Sr2PdGe2O7 (Cmcm, no. 63) by r²SCAN => net spin moment 0.0 Bohr magnetons per atom
O3-type sodium titanium disulfide by r²SCAN => net spin moment 0.0 Bohr magnetons per atom
MnP-type palladium monosilicide by GGA-PBE => heat of formation -0.5 eV per atom [lab value: formation enthalpy -57.8 kJ/mol, or -0.3 eV/atom]
LaAlH6 (R-3m) by HSE => calculated minimum direct band gap 4.03 eV
LiBrF4 (P-1, no. 2) by r²SCAN => volume per atom 15 Å³/atom
Tl4InAs3 (P1, no. 1), spin-paired calculation by r²SCAN+rVV10 => elastic shear modulus 8.8 GPa, E-modulus 24.2 GPa
AgO (P63/mmc) by GGA-PBE => volume per atom 13 Å³/atom [lab value: AgO (C2/c): volume 13.33 Å³/atom (diffraction)]
FeW2O6 (P42/mnm, no. 136) by r²SCAN => net spin moment 0.0 Bohr magnetons per atom
ThOF2 (thorium oxyfluoride) (P21/m, no. 11) by r²SCAN => crystal density 7.58 g cm⁻³, E_hull (compound itself excluded from the hull) 48 meV/atom, atomisation energy per atom 6.91 eV per atom [lab value: ThOF2 (phase not stated): density 9.1 g/cm³]
B11 TiAu (P4/nmm, no. 129) by r²SCAN => net spin moment 0.0 Bohr magnetons per atom
La2Fe3Co4 (R-3m, no. 166) by GGA-PBE => heat of formation 0.0 eV per atom
monoclinic Cu2SiS3 by r²SCANh => calculated minimum direct band gap 2.39 eV, crystal density 3.98 g cm⁻³, E_hull (compound itself excluded from the hull) -15 meV/atom [lab value: band gap 2.56 eV (powder), density 3.63 g/cm³ (low-temperature)]
KPF6 (potassium hexafluorophosphate) (R-3, no. 148) by AFQMC on cohesion (against r²SCAN) => ΔE_coh (AFQMC − DFT) -0.04 eV per atom
AgCdP7 (P321) by r²SCAN => volume per atom 28 Å³/atom
BaMgNH (P4/nmm) by r²SCAN => crystal density 4.43 g cm⁻³, E_hull (compound itself excluded from the hull) 94 meV/atom, atomisation energy per atom 3.39 eV per atom
YbZrO3 (R-3) by r²SCAN => volume per atom 14 Å³/atom
FeBe3 (P63/mmc, no. 194), spin-paired calculation by r²SCAN => crystal density 4.20 g cm⁻³, atomisation energy per atom 4.04 eV per atom, D(EF) 0.52 per eV per atom
gamma-indium(III) selenide by r²SCAN+rVV10 => crystal density 5.37 g cm⁻³, E_hull (compound itself excluded from the hull) -20 meV/atom, atomisation energy per atom 3.35 eV per atom [lab value: In2Se3 (hexagonal): density 5.8 g/cm³ (298 K); In2Se3 (phase not stated): cohesive energy 3.05 eV per atom (heats of formation)]
Li5Mg2Bi3 (Imm2, no. 44) by HSE => calculated minimum direct band gap 1.04 eV, crystal density 5.15 g cm⁻³
Heusler ScCo2Sn by r²SCAN => volume per atom 15 Å³/atom [lab value: volume 14.81 Å³/atom (diffraction)]
cubic perovskite cesium manganese fluoride by HSE => spin-alignment-induced bandgap narrowing in HSE06 1.42 eV, FM-state bandgap (HSE06) 4.66 eV
RbSrPd4Tl2 (P2/m, no. 10) by r²SCAN => volume per atom 27 Å³/atom
Pa2O4Se (R-3m, no. 166) by r²SCAN => net spin moment 0.0 Bohr magnetons per atom
Ca2RuO3I (Cmcm) by r²SCAN+rVV10 => crystal density 5.33 g cm⁻³, E_hull (compound itself excluded from the hull) 122 meV/atom, atomisation energy per atom 5.13 eV per atom